Calculated properties

When BeGa2S4 (I-42m) is calculated with r2SCAN meta-GGA, the r2SCAN high-frequency relative permittivity is 5.50.

We ran r2SCAN meta-GGA on rhombohedral YInSe2 (R-3m) and found that its r2SCAN high-frequency relative permittivity is 8.51.

When Zn2VN3 (Cmc21) is calculated with DD-r²SCANH with spin-orbit coupling, the computed energy band gap is 2.33 eV. Measurements on Zn2VN3 (alloy, P63mc) find a band gap of 2.15 eV (film, optical transmittance edge).

When Heusler Co2MnSi (transition: Curie) is calculated with r²SCAN linear response, the mean-field TC from linear-response exchange parameters is 1565 K, the Weiss constant θ from linear-response Jij is 1274 K, the spin-wave bandwidth (linear response) is 797 meV and the magnon stiffness (linear response) is 738 meV Å². In experiments on it, the Curie-Weiss temperature is 1044 K and the spin stiffness is 466 meV Å² (from 5 to 400 K, from magnetisation by Bloch's law, on a single crystal).

We ran r²SCAN+rVV10 on vacancy-ordered double perovskite Rb2HfCl6 and found that its net magnetization is 0.00 Bohr magnetons per atom.

When chalcopyrite AgAlS2 is calculated with HSE06 hybrid DFT, the computed Eg (direct) is 3.16 eV. Experimentally, AgAlS2 (I-42d) has a band gap of 3.13 eV (single crystal, room-temperature gap).

When Zn2PN3 (Cmc21) is calculated with r2SCAN meta-GGA, the volume is 10.4 Å³ per atom.

We ran r²SCAN+rVV10 on Cs2TiBr6 (Fm-3m) and found that its bulk modulus B0 is 16 GPa.

We ran r2SCAN meta-GGA on tetragonal BaCu2Sn2 (I4/mmm) and found that its enthalpy of formation is -0.36 eV atom⁻¹.

We ran r²SCAN+rVV10 on rhombohedral Ca2SbCl (R-3m) and found that its computed energy band gap is 1.21 eV.

We ran r²SCAN0 with 50% exact exchange on rhombohedral LuInSe2 (R-3m) (share: 50) and found that its electronic band gap from r²SCAN0 with an exact-exchange fraction of 50% is 2.72 eV.

When chalcopyrite CuAlS2 is calculated with HSE06 hybrid DFT, the computed energy band gap is 3.16 eV. Experimentally, CuAlS2 (I-42d) has a band gap of 3.5 eV (chalcopyrite, 298 K).